Computed values

With r²SCAN+rVV10, we obtain for TiO (#221) a Poisson's ratio (Hill) of 0.429, a longitudinal wave velocity of the polycrystalline aggregate of 7.558 km s⁻¹, a transverse elastic wave velocity in the polycrystal of 2.659 km s⁻¹ and an elastic Debye temperature θ_D of 403.2 K. In the lab, TiO (cubic, Fm-3m) shows a Debye temperature of 612 K.
With DFT-LDA, we obtain for a nanosheet of MgZnPI (+3% uniaxial strain in its plane, at right angles to a shortest lattice vector, other dimensions held) an E(ε) − E(0) of 6.312 meV atom⁻¹ and a 2D uniaxial stress σ (positive in tension) of 1.953 N/m.
Calculations on ordered In0.125Ga0.125Al0.75N (#6) (+1.2% uniaxial strain along [010]) with HSE06@PBE yield a calculated E_g^dir of 3.816 eV.
With SevenNet-l3i5 (machine-learned potential), we obtain for ZrMoN2 (#164) an E_f of -0.81 eV/atom.
With rev-vdW-DF2, we obtain for ordered SnS0.5Se1.5 (#156) a crystallographic density D_x of 5.501 g/cm3, an average nearest-neighbour interatomic distance of 2.699 Å, a cell parameter a of 3.819 Å, a unit-cell parameter c of 12.10 Å and an average nearest-neighbor distance at the 6-coordinate Sn site of 2.706 Å.
With GLLB-SC, we obtain for delafossite CuTaN2 (#166) (+0.8% biaxial strain in the (10-10) plane) a calculated bandgap of 1.72 eV. In experiments on unstrained CuTaN2 (R-3m), the optical gap is 1.5 eV (powder, diffuse reflectance).
Calculations on a nanosheet of GaSe with r2SCAN meta-GGA yield an electron affinity (EA) of 3.58 eV.
Calculations on HfTi (R-3m) with GGA-PBE yield an E_f of 0.12 eV/atom.
With GGA-PBE, we obtain for Co (#227) a density of states N(E) averaged over approximately E_F ± 0.2 eV of 1.097 states/eV per atom, a degree of spin polarisation around E_F of -74.54 % and a largest on-site spin moment of 1.895 Bohr magnetons. Measurements on Co (P63/mmc) find an ordered moment of 1.72 μB (for Co, 0 K, neutron diffraction).
With DFT-LDA, we obtain for Hf2CN (#166) (+3% uniaxial strain along [0001], other dimensions held) an average nearest-neighbour interatomic distance of 2.280 Å, a smallest first-neighbour distance of carbon of 2.273 Å and a longest C–X distance (X = first-shell neighbor) of 2.273 Å.
With SevenNet-l3i5 (machine-learned potential), we obtain for TiSiO4 (#13) (at 8 GPa) an average volume per atom of 9.7 Å³/atom.
Calculations on Ge3SeTe2 (C2/m) (at 2 GPa) with HSE03 yield a calculated bandgap of 0.30 eV.
With PET-OMat-S (machine-learned potential), we obtain for BaZrAl6 (#123) a polycrystalline shear modulus in the Voigt-Reuss-Hill approximation of 39.16 GPa, an isotropic Young's modulus in the Voigt–Reuss–Hill (VRH) scheme of 96.38 GPa, a second-order elastic constant C11 of 108.1 GPa, a second-order elastic constant C12 of 42.60 GPa, a second-order elastic constant C13 of 34.15 GPa and a second-order elastic constant C33 of 99.91 GPa.
Calculations on ordered Hf0.4Zr0.6S1.4Se0.6 (#156) (+3% biaxial strain in the (0001) plane) with rev-vdW-DF2 (remark: doubtful) yield a directionally averaged hole effective mass (harmonic mean) of 0.815 m_0.
With rev-vdW-DF2, we obtain for ordered Hf0.5Zr0.5TaO4 (#6) a density of states N(E) averaged over approximately E_F ± 0.4 eV of 0.411 states/eV per atom.
Calculations on TaAs2 (P6222) with PET-OMat-S (machine-learned potential) (remark: without LO-TO splitting) yield a top zone-centre optical mode of 207 cm-1. When TaAs2 (monoclinic, C2/m) is measured, the highest zone-centre phonon is 286.3 cm⁻¹ (single crystal, 10 K, polarized Raman scattering).
Calculations on NbSn3S7Se (#156) (on the lattice of NbMo3S7Se) with PBE+D3(BJ) yield a density of states N(E) averaged over approximately E_F ± 0.4 eV of 0.461 states/eV per atom.
Calculations on ThAu (#63) (-1.5% biaxial strain in the (001) plane) with r2SCAN meta-GGA yield a cell parameter a of 3.793 Å, a unit cell dimension b of 11.63 Å, a unit-cell parameter c of 4.671 Å, a crystallographic density D_x of 13.82 g/cm3, an average nearest-neighbour interatomic distance of 3.032 Å and a smallest first-neighbour distance of gold of 2.945 Å.
Calculations on MgCdSSe (P3m1) (-1.6% biaxial strain in the (10-10) plane) with AM05 yield a calculated bandgap of 1.55 eV.
With DFT-LDA, we obtain for BaZrO3 (P4mm) (on the lattice of PbZrO3) a calculated E_g^dir of 3.204 eV. Experiment gives unstrained BaZrO3 (cubic perovskite, Pm-3m) a smallest direct gap of 5.3 eV (Γ-Γ).
With vdW-DF2, we obtain for layered LiCoO2 (R-3m) an average volume per atom of 8.8 Å³/atom. Measurements on it find a volume of 8.06 Å³/atom (diffraction).
Calculations on TaV2CN2 (#38) (-0.8% biaxial strain in the (001) plane) with r2SCAN meta-GGA yield a density of states N(E) averaged over approximately E_F ± 0.2 eV of 0.577 states/eV per atom, an E(ε) − E(0) of 3.069 meV atom⁻¹ and a mean in-plane stress (negative in compression) of -6.353 GPa.
Calculations on WSiC2 (P63mc) (on the lattice of TiSiC2) with GGA-PBEsol yield a density of states N(E) averaged over approximately E_F ± 0.2 eV of 0.313 states/eV per atom.
With GGA-PBEsol, we obtain for PbSnSeTe (P4/mmm) (+1.5% biaxial strain in the (001) plane) an E(ε) − E(0) of 5.336 meV atom⁻¹ and a mean in-plane stress (negative in compression) of 1.866 GPa.